| crystal | space group | system | method | remark | energy of formation [eV/atom] | measured |
|---|---|---|---|---|---|---|
| Mg₄AuCu₂Ga | R-3m, rhombohedral | - | MACE-MPA-0 (machine-learned potential) | - | -0.24 | - |
| InGaSSe₂ | P3m1, trigonal | - | DFT-r2SCAN | doubtful: it includes the strain energy of another functional's geometry | -0.57 | - |
| Nb₂SnSe₆ | C2/m, monoclinic | - | DFT-HSE06 | doubtful: it includes the strain energy of another functional's geometry | -0.72 | - |
| Co₂FeSi | P4₂/mmc, tetragonal | - | DFT (LDA) | doubtful: it includes the strain energy of another functional's geometry | -0.32 | Co2FeSi (Fm-3m): formation enthalpy -154 kJ/mol (powder, 298 K, high-temperature direct synthesis calorimetry) |
| La2TiNiO6 | R-3 | - | DFT-r2SCAN | - | -3.26 | - |
| Ru₅Ga₃ | Cmmm, orthorhombic | - | MACE-MPA-0 (machine-learned potential) | - | -0.10 | - |
| Ti₄FeAl₅ | P4/mmm, tetragonal | - | DFT-HSE06 | doubtful: it includes the strain energy of another functional's geometry | -0.33 | - |
| Ti5In4Ga | P4/mmm | - | DFT-PBEsol | - | -0.29 | - |
| PdTa₂Se₆ | C2/m, monoclinic | - | rev-vdW-DF2 | - | -0.59 | - |
| Y₄N₂STeSe | P-1, triclinic | 80% unlike-species pairs, P-1 ordering | DFT-HSE06 | - | -2.01 | - |
| LiZn2ScO4 | Ama2 | - | AM05 | doubtful: it includes the strain energy of another functional's geometry | -2.17 | - |
| Ti₃Rh₄Ni | P4/mmm, tetragonal | - | DFT-PBEsol | - | -0.64 | - |
| SnTe₃ | P4/nmm, tetragonal | initial structure: P21/m | DFT (LDA) | - | -0.10 | - |
| Fe₆CoPt₂Ni | P4mm, tetragonal | - | SevenNet-0 (machine-learned potential) | - | -0.09 | - |
| Pb3Zn2Te5 | Cm | - | DFT-PBEsol | - | -0.27 | - |
| TiPt₂Al₅ | I4/mmm, tetragonal | - | vdW-DF-C09 | - | -0.67 | - |